First-principles data

* CsNa2H3 (Immm): r²SCAN net magnetic moment 0.00 μB/atom
* Ga1 Lu1 O6 W1 (P312): r²SCAN volume 11.8 Å³/atom
* B1 Ni1 V1 (Cmcm): r²SCAN formation energy -0.58 eV/atom
* Mo1 N1 Ta1 W1 (P4/nmm): GGA-PBE density 14.71 g/cm³, energy above competing phases 0 meV/atom, cohesive energy 7.60 eV/atom, states at Fermi level 0.22 per eV per atom
* H1 Ti1 V2 (P4/nmm): r²SCAN density 5.37 g/cm³, energy above competing phases 56 meV/atom, cohesive energy 4.24 eV/atom, states at Fermi level 0.95 per eV per atom
* Mn3VO6 (R3): r²SCAN+U largest atomic moment 4.10 μB, magnetisation 0.45 T, lead of parallel spins over the best other order -5.5 meV per magnetic atom
* molybdenum(III) bromide (Pmmn): r²SCAN+rVV10 volume 28.7 Å³/atom; vs experiment: volume = 28.53 Å³/atom (diffraction)
* Ba1 Hg1 Te2 (C2/m): r²SCAN+rVV10 volume 39.4 Å³/atom
* RhTe2 (Pa-3): GGA-PBE formation energy -0.39 eV/atom
* Cl3 K1 Sc1 (P63/mmc): HSEsol largest atomic moment 0.35 μB, magnetisation 0.00 T
* Bi1 Hg1 K1 (P63/mmc): HSE computed band gap 0.00 eV
* ordered KSn0.5Ge0.5F3 (Pm): G0W0 with the Bethe-Salpeter equation (from r²SCAN) computed optical gap by G0W0 and the Bethe-Salpeter equation 5.32 eV, energy of the lowest direct exciton by G0W0 and the Bethe-Salpeter equation 5.40 eV, computed binding energy of the exciton that the optical gap counts 1.43 eV
* Dy2 Si1 Te1 (R-3m): GGA-PBE density 7.32 g/cm³, energy above competing phases -32 meV/atom, states at Fermi level 0.17 per eV per atom
* Na1 O3 Tc1 (Pnma): GGA-PBE computed band gap 0.00 eV
* C18 Lu10 Mg1 Mn12 (I-43m): r²SCAN net magnetic moment 0.00 μB/atom
* Ga1 Li1 Sn1 (P63mc): GGA-PBE volume 21.8 Å³/atom
* Ag1 Na2 O4 P1 (I-42m): HSE computed least direct gap 4.41 eV
* barium calcium tungsten oxide (I4/m): HSE computed least direct gap 4.37 eV; vs experiment: optical gap = 3.6 eV (at room temperature, from the onset of optical absorption)
* Li4 Mg1 O6 Os1 (C2): r²SCAN volume 8.9 Å³/atom
* O4 Ru1 V1 (I41md): r²SCAN+U formation energy -1.86 eV/atom
* As2 Be1 Mg1 Zn1 (P3m1): r²SCAN+rVV10 formation energy -0.37 eV/atom
* Li3Ba3Sn2As (P-6m2), no spin: r²SCAN formation energy -0.74 eV/atom
* copper monoxide (P42/mmc): GGA-PBEsol net magnetic moment 0.00 μB/atom
* Be6SiC4 (P-42m): r²SCAN density 2.62 g/cm³, cohesive energy 5.38 eV/atom